Simulation summary

formula, space group, system, functional, remark, volume per atom [Å³/atom], observed
CsIF6, R-3, -, PET-MAD-S 1.6 (machine-learned potential), -, 19, -
chalcopyrite CuBSe2, I-42d, -, DFT-HSE06, -, 17, -
YScGa2N4, P4mm, -, DFT-HSE06, -, 11, -
MgHg2O3, Immm, -, WC, doubtful: it relaxed to a cell whose proportions differ from the given one's by over 8%, 13, -
LaCu2P2, I4/mmm, -, HSEsol, -, 16, -
zircon-type lutetium vanadate, I41/amd, -, DFT-r2SCAN, -, 13, "volume = 12.80 Å³/atom (298 K, diffraction)"
Pb5S2Se3, Immm, -, PET-OMat-S (machine-learned potential), -, 29, -
CaAuSi, P-6m2, -, HSEsol, doubtful: it relaxed to a cell whose proportions differ from the given one's by over 8%, 20, -
BaAu2O4, I41/a, +2.4% uniaxial strain along [001], BEEF-vdW, -, 16, unstrained BaAu2O4 (I41/a): volume = 15.14 Å³/atom (diffraction)
ScTaGa, P4/nmm, -, DFT-PBEsol, -, 19, -
In2GaAlSe4, C2, +1.5% biaxial strain in the (001) plane, PET-MAD-S 1.6 (machine-learned potential), doubtful: it relaxed to a cell whose proportions differ from the given one's by over 8%, 29, -
Zr4Au3In, P4/mmm, -, DFT-r2SCAN, -, 20, -
Ag2CuTaTe4, P-42m, at 3 GPa, DFT-HSE06, -, 28, -
NiSn2, Fm-3m, -, DFT-PBEsol, -, 20, -
W2TiCr3, Amm2, -, DFT-PBEsol, -, 13, -
Hf2CuAl, Amm2, -, PET-OMAD-S (machine-learned potential), -, 18, -
Co3RhFe2Ga2, Fmmm, -, DFT-HSE06, -, 13, -
W2MoSiC4, P3m1, -, DFT-PBEsol, -, 12, -
TaIrRhZn, I-4m2, -, DFT-PBEsol, -, 14, -
Cu2In4SbPSe4, C222, -, PET-OMat-S (machine-learned potential), -, 27, -
Cs3TlF4, R3m, +2% biaxial strain in the (0001) plane, DFT-r2SCAN, -, 27, -
cupric sulfate, I-4, -, MACE-MPA-0 (machine-learned potential), doubtful: it relaxed to a cell whose proportions differ from the given one's by over 8%, 14, "CuSO4 (Pnma): volume = 11.27 Å³/atom (100 K, diffraction)"
AuInBi, P63mc, -, PET-OMat-S (machine-learned potential), -, 28, -
HfAl2Si, Cmcm, -, PET-MAD-S 1.6 (machine-learned potential), -, 16, -